hexagonal YCd2 in #191; GGA-PBEsol; formation energy: -0.38 eV per atom
D022 NbAl3 in I4/mmm, -0.5% uniaxial strain along [100]; HSE06 hybrid DFT; minimum optical phonon frequency ω_min at the Γ point (imaginary modes negative): 178.3 cm⁻¹
cubic Ta2WRu in #225; r2SCAN meta-GGA; conduction-electron mean free path at 300 K: 35.08 nm
cubic Cu3AsS4 in #215, ε_[110] = +2%, uniaxial; DFT-LDA; calculated band-gap energy: 0.00 eV; vs measured: unstrained Cu3AsS4 (Pmn21): band gap 1.24 eV
tetragonal Ca4GeSe5 in #79; PET-OMAD-S (machine-learned potential); B0: 48 GPa
rock-salt BaTe in Fm-3m, -1.5% biaxial strain in the (001) plane; GGA-PBEsol; minimum optical phonon frequency ω_min at the Γ point (imaginary modes negative): 90.39 cm⁻¹; κl,avg (300 K): 9.102 W/mK; in-plane (⊥ c) lattice thermal conductivity at 300 K: 9.930 W/mK; lattice contribution to the c-axis thermal conductivity at 300 K: 7.446 W/mK; mean phonon thermal conductivity κph at 300 K, excluding phonon-isotope scattering: 9.338 W/mK
L12 yttrium trialuminide; r2SCAN meta-GGA; DOS within ~0.2 eV of EF: 0.277 states/eV per atom; Fermi-surface average of vF: 8.935 10⁵ m/s; directionally averaged bare plasma frequency: 5.963 eV; direction-averaged ρλ: 14.28 10⁻¹⁶ Ω m²; relative total energy (P63/mmc phase taken as zero): 28.86 meV per atom
cubic K2TaBiO6 in #225; rev-vdW-DF2; V/N: 13.8 Å^3/atom
hexagonal V3C2Si in #194; r²SCAN+SOC; calculated band-gap energy: 0.00 eV
rhombohedral ordered InAs0.75Sb0.25 in #160, (0001)-plane biaxial strain: -0.5%; GGA-PBEsol; V/N: 29.5 Å^3/atom
triclinic Cd2Mg3ZnTe6 in #1; r2SCAN meta-GGA; directionally averaged hole effective mass (harmonic mean): 0.340 mₑ; max. Γ phonon freq. (computed cell): 262.3 cm⁻¹; mixing energy relative to CdZn2Te3 and CdMg2Te3 in the Cc structure: 4.927 meV per atom
cubic Hf3In in #223, at 6 GPa; r2SCAN meta-GGA; minimum optical phonon frequency ω_min at the Γ point (imaginary modes negative): 85.87 cm⁻¹
rhombohedral ordered Cd0.2Hg0.4Zn0.4Te in #160; GGA-PBEsol; V/N: 31.7 Å^3/atom
orthorhombic Mo2PtNi in #47; GGA-PBEsol (remark: without LO-TO splitting); highest phonon wavenumber at q = 0 (without LO–TO splitting): 258 cm⁻¹
orthorhombic HfNbV2C4 in #65; HSE06 hybrid DFT; DOS within ~0.2 eV of EF: 0.400 states/eV per atom
trigonal ordered Cs0.5Rb1.5KAs in #156, at 3 GPa; PET-OMAD-S (machine-learned potential); V/N: 34.0 Å^3/atom
triclinic MgZrPbO5 in #2; GGA-PBEsol (remark: without LO-TO splitting); highest phonon wavenumber at q = 0 (without LO–TO splitting): 693 cm⁻¹
rhombohedral ordered Sn2.5Ge1.5C in #160, at 4 GPa; GGA-PBEsol; minimum optical phonon frequency ω_min at the Γ point (imaginary modes negative): 29.56 cm⁻¹
monoclinic W2ReS5Te in #8; DFT-LDA; formation energy: -0.74 eV per atom
rhombohedral ZnAl4As4S in #160, (0001)-plane biaxial strain: +2.4%; PET-OMat-S (machine-learned potential); strain energy: 11.65 meV per atom; mean biaxial stress (tension positive): 3.268 GPa
tetragonal CuPt4 in #87; r2SCAN meta-GGA; DOS within ~0.4 eV of EF: 1.045 states/eV per atom
trigonal Fe2CoIr6 in #162, (0001)-plane biaxial strain: +4.5%; r2SCAN meta-GGA; magnetic moment: 0.93 μ_B/atom
rhombohedral LaLiSTe in #166; GGA-PBEsol; minimum optical phonon frequency ω_min at the Γ point (imaginary modes negative): 51.48 cm⁻¹
tetragonal SbSO in #139, ε_[110] = -2%, uniaxial; HISS (remark: doubtful); calculated lowest direct bandgap: 1.562 eV
Cu2CrS4 in P-42m, -2% biaxial strain in the (001) plane; r²SCAN+rVV10; V/N: 19.3 Å^3/atom
tetragonal Cu6S2Se in #139; r2SCAN meta-GGA; calculated band-gap energy: 0.00 eV
tetragonal Y3OsZn2 in #123; r2SCAN meta-GGA; minimum optical phonon frequency ω_min at the Γ point (imaginary modes negative): 76.57 cm⁻¹
hexagonal Mg2NiSi in #194; MACE-MPA-0 (machine-learned potential); V/N: 15.7 Å^3/atom
NaSbSe2 in R-3m; r²SCAN50; calculated lowest direct bandgap: 3.241 eV; vs measured: NaSbSe2 (Fm-3m): band gap 1.3 eV (298 K, approximate)
rhombohedral K3Ag3As2 in #166; HSE06 hybrid DFT (remark: doubtful: it includes the strain energy of another functional's geometry); formation energy: -0.41 eV per atom
zincblende aluminum phosphide, [110]–[001] shear strain: +3%; r2SCAN meta-GGA; minimum optical phonon frequency ω_min at the Γ point (imaginary modes negative): 434.7 cm⁻¹; ε∞ (isotropic average): 7.337; direction-averaged n(0): 2.709; vs measured: unstrained AlP (F-43m): electronic permittivity 7.54, refractive index 2.95 (at the band-gap energy)
Al3B2As5 in I-4m2; HSE06 hybrid DFT; calculated band-gap energy: 1.32 eV